DFT results

According to HSE12, chalcopyrite MgSiP2 has a calculated band gap of 2.22 eV. Experiment gives it a band gap of 2.34 eV (chalcopyrite, UV-vis-NIR transmittance).